In the lab, Ru (P63/mmc) shows a volume of 13.57 Å³/atom (diffraction). Within GFN1-xTB (tight binding), face-centered cubic Ru is found to have a volume per atom of 14.0 A^3/atom.
AgGaSeTe (R3m) was studied in LDA, where its electronic DOS in a window of about ±0.2 eV centered on the Fermi energy equals 0.668 states/eV per atom and its mean Fermi speed equals 4.704 10⁵ m/s.